C5H4OS3 (P21/c): theory against experiment

Volume. Calculations give 12.07 Å³/atom with r2SCAN+rVV10. Experiment gives 12.87 Å³/atom (294 K, diffraction).